4H-Ge, (10-10) plane strained biaxially by +1.5% by GFN1-xTB (tight binding) -> V/N 25 Å^3/atom; vs measured: unstrained Ge (Fd-3m): volume = 22.63 Å³/atom (diffraction)